DFT results

Ag2Ga2SeSTe2 (C2), biaxially strained by +1% in the (001) plane / DFT-r2SCAN / energy relative to the unstrained structure: 1.204 meV per atom / half-trace of the in-plane stress tensor (compression negative): 0.729 GPa
Al7Sn3 (C2/m) / DFT-PBEsol / softest optical mode frequency at q = 0 (negative if unstable): 37.25 1/cm
SrBeSbH (P3m1), +3% uniaxial strain along [0001], other dimensions held / SOGGA11 (remark: without LO-TO splitting) / ω_max(Γ): 1406 1/cm
Sn3Si7 (I-4m2), +3% uniaxial strain parallel to [110] / DFT-PBEsol / energy relative to the unstrained structure: 5.703 meV per atom / uniaxial stress (tension positive): 2.619 GPa
HfZrW2V4Ge4 (I4mm) / DFT-HSE06 / formation energy from the elements: -0.43 eV atom⁻¹
Ti3WCN (Imm2) / MACE-MPA-0 (machine-learned potential) / atomic volume: 12.7 Å³ per atom
MgAl8 (I4/mmm) / DFT (LDA) / atomic volume: 16.3 Å³ per atom
BaBi2S2O4 (C2) / TASK (remark: doubtful) / hole conductivity effective mass (directional harmonic mean): 2.118 m₀
WCu (P63/mmc), on the lattice of NbCu / DFT-r2SCAN / ⟨dNN⟩: 2.469 Å / average nearest-neighbor distance at the 6-coordinate W site: 2.595 Å
InGaAl3Sb5 (Imm2) / r2SCAN+SOC / electron effective mass m*: 0.10 m₀
CsRbIn2I4 (C2) / DFT-r2SCAN / formation energy from the elements: -1.23 eV atom⁻¹
Mo3IrRuAl3 (P3m1) / r2SCAN+rVV10 / electronic DOS in a window of about ±0.2 eV centered on the Fermi energy: 0.390 states/eV per atom
ZrTa2C (Cmmm), biaxially strained by -1% in the (001) plane / PET-OMat-S (machine-learned potential) (remark: without LO-TO splitting) / ω_max(Γ): 702 1/cm
Sr2AuAs (R3m) / DFT-PBEsol / bulk elastic modulus: 32 GPa
InGaB2N4 (Amm2) / PET-MAD-S 1.6 (machine-learned potential) / GH: 106.8 GPa / VRH Young's modulus: 277.8 GPa / isotropic Poisson ratio (VRH): 0.301 / isotropic aggregate VP: 7.974 km s⁻¹ / S-wave velocity of the polycrystalline material: 4.253 km s⁻¹ / Debye temperature (elastic): 674.6 K
Ti3Al5 (Pmmm) / DFT-PBEsol / atomic volume: 15.7 Å³ per atom
V2MoO8 (Cmm2), -2.25% uniaxial strain parallel to [010] / DFT-r2SCAN / energy relative to the unstrained structure: 4.440 meV per atom / uniaxial stress (tension positive): -4.490 GPa
tungstenite (WS2) (P63/mmc), +2.25% uniaxial strain parallel to [11-20] / vdW-DF-cx / atomic volume: 17.9 Å³ per atom [observed: unstrained WS2 (P63/mmc): volume 17.68 Å³/atom (diffraction)]
Ba2Sr2CaO5 (Cm) / rigid-ion Morse (force field) / Debye temperature (elastic): 337.2 K
In2Ga2AlP5 (Imm2) / DFT-r2SCAN (remark: without LO-TO splitting) / ω_max(Γ): 432 1/cm
Sc2IrNi3 (R-3m) / DFT-r2SCAN / electronic DOS in a window of about ±0.2 eV centered on the Fermi energy: 0.915 states/eV per atom
ZnCo3Al2 (P4/mmm) / PET-OMat-S (machine-learned potential) / C44: 134.5 GPa / isotropic Poisson ratio (VRH): 0.248 / isotropic aggregate VP: 6.616 km s⁻¹ / S-wave velocity of the polycrystalline material: 3.828 km s⁻¹ / Debye temperature (elastic): 557.7 K
NiRhAl2 (Fm-3m) / DFT-HSE06 / calculated band gap: 0.00 eV
OsCuAl (P4/nmm) / optB88-vdW / electronic DOS in a window of about ±0.2 eV centered on the Fermi energy: 0.520 states/eV per atom